formula  symmetry  system  functional  remark  ionization energy [eV]  experiment
ordered Hf0.5Ti0.5O2  P21  (001) slab, film thickness 15.2 Å  GGA-PBE  -  3.93  -
ordered Ge0.75Si0.25  R3m  (11-20) slab, 5.9 Å slab, dangling bonds saturated with H  LDA  -  4.74  -
Ga3PAs2  I-4m2  (100) slab, film thickness 7.9 Å  r2SCAN+D3(BJ)  -  5.32  -
LiGaO2  P41212  (001) slab, film thickness 8.0 Å  HSE06@PBE  -  7.69  -
3R-WS2  R3m  2D form, 2 layers thick  LDA  doubtful  5.44  WS2 (R3m): ionisation energy = 5.74 eV (film, 1 layer)
ordered Sc2S1.5Se1.5  -  neutral antisite Se on the S sublattice (SeS) (6-fold site) in a sheet, 20-atom host supercell  HSE  -  7.01  -
ordered GeS0.5Te0.5  Cm  (010) slab, film thickness 12.1 Å  GGA-PBEsol  -  5.02  -
In2GaAlN4  P3m1  (11-20) surface, 8.4 Å film  GGA-PBE  -  5.31  -
trirutile-type MgTa2O6  -  (001) slab, film thickness 18.5 Å  GGA-PBE  -  7.48  -
wurtzite InP  -  (10-10) slab, film thickness 14.6 Å  GGA-PBEsol  -  5.17  InP (phase not stated): ionisation energy = 5.69 eV (photothreshold)
Al3PAs2  I-4m2  (100) surface, 4.0 Å film  r²SCAN  -  5.95  -
PbZnO2  P21/m  (010) slab, film thickness 5.5 Å  HSE06+D3(BJ)  -  5.82  -